r2SCAN+rVV10 gives silver lead gold chloride (Ag2PbAuCl8) (space group P2/m) a theoretical band gap of 0.0 eV.
HSE06 gives SrB5O7F3 (space group Cmc2_1) a theoretical band gap of 8.6 eV.
HSE06 predicts that Cs2PuO2F4 (space group C2/m) has a theoretical band gap of 4.0 eV.
HSE06 gives RbAc2IrO8 (space group P2/m) a theoretical band gap of 0.5 eV.
HSE06 predicts that cesium barium copper bromide (CsBaCuBr4) (space group P2_1/m) has a theoretical band gap of 4.1 eV.
HSE06 predicts that rubidium barium thorium selenide (Rb2BaThSe4) (space group P2/m) has a theoretical band gap of 2.7 eV.
HSE06 predicts that Th3P4-type La3Se4 has a theoretical band gap of 0.0 eV. In experiments on La3Se4 (I-43d), the band gap is 0 eV (a metal, no gap).
HSE06 gives strontium copper chromium selenide (SrCuCrSe3) (space group Cmcm) a theoretical band gap of 0.3 eV.
r2SCAN gives holmium manganese carbide (Ho10Mn13C18) (space group I-43m) (remark: 4f levels left out) a theoretical band gap of 0.0 eV.
HSE06 predicts that C4H6O2N2 (space group Pc) has a theoretical band gap of 6.5 eV.
HSE06 predicts that Ba2U3S8 (space group C2/m) has a theoretical band gap of 2.0 eV.
HSE06 predicts that Cm2O2(SO4) (space group C2/c) has a theoretical band gap of 5.9 eV.
GW (G₀W₀@r2SCAN) gives RuAsTe (space group P2_1/c) a theoretical band gap of 1.4 eV.
HSE06 predicts that Ca3GeS4 (space group Pmm2) has a theoretical band gap of 1.6 eV.
HSE06 gives rubidium iron sulfide (RbFe2S3) (space group Cmcm) a theoretical band gap of 2.4 eV.
r2SCAN predicts that Y3Ir2Zn9 (space group Immm) has a theoretical band gap of 0.0 eV.